Calculated properties

Crystal & Symmetry & System & Functional & Remark & Result & experiment \\
\hline
Cd₂SSe & P-4m2, tetragonal & - & GGA-PBE & doubtful & mean clamped-ion dielectric constant 7.485; long-wavelength refractive index n_∞ averaged over polarisation directions 2.736 & Cd2SSe (alloy, P63mc): refractive index 2.35 (film, transmission) \\
MgCdZnO₃ & P3m1, trigonal & -1% (11-20) biaxial strain & GGA-PBEsol & doubtful & mean clamped-ion dielectric constant 5.031; long-wavelength refractive index n_∞ averaged over polarisation directions 2.243 & - \\
In₂AlP₃ & P3m1, trigonal & +2% (11-20) biaxial strain & GGA-PBE & doubtful & mean clamped-ion dielectric constant 10.53; long-wavelength refractive index n_∞ averaged over polarisation directions 3.246 & - \\
vacancy-ordered double perovskite Cs₂TeCl₆ & - & -1.5% [110] uniaxial strain & PBE+D3(BJ) & - & mean clamped-ion dielectric constant 3.356; long-wavelength refractive index n_∞ averaged over polarisation directions 1.832 & - \\
InGa₂P₃ & I-4m2, tetragonal & -3.6% [100] uniaxial strain & GGA-PBEsol & doubtful & mean clamped-ion dielectric constant 10.85; long-wavelength refractive index n_∞ averaged over polarisation directions 3.293 & - \\
Ga₄InN₅ & R-3m, rhombohedral & - & GGA-PBEsol & doubtful & mean clamped-ion dielectric constant 8.804; long-wavelength refractive index n_∞ averaged over polarisation directions 2.967 & - \\
BeS₂ & Cccm, orthorhombic & - & GGA-PBEsol & doubtful & mean clamped-ion dielectric constant 7.672; long-wavelength refractive index n_∞ averaged over polarisation directions 2.770 & - \\
O1-NiO₂ & P-3m1, trigonal & -0.5% (0001) biaxial strain & PBE+D3(BJ) & doubtful & mean clamped-ion dielectric constant 12.78 & - \\
Cd₃ZnS₄ & P-43m, cubic & sheared by +3% between the [001] and [110] axes & GGA-PBEsol & doubtful & mean clamped-ion dielectric constant 6.375 & - \\
NaCu₃O₂ & R-3m, rhombohedral & pressure: 10 GPa & PBEsol+D3(BJ) & - & mean clamped-ion dielectric constant 6.618 & - \\
Al5P3As2 & I-4m2 & -2.25% biaxial strain in the (110) plane & GGA-PBEsol & doubtful & mean clamped-ion dielectric constant 8.738; long-wavelength refractive index n_∞ averaged over polarisation directions 2.956 & - \\
GaAl2PAs2 & P3m1 & -0.75% uniaxial strain along [0001] & GGA-PBE & doubtful & mean clamped-ion dielectric constant 10.22; long-wavelength refractive index n_∞ averaged over polarisation directions 3.196 & - \\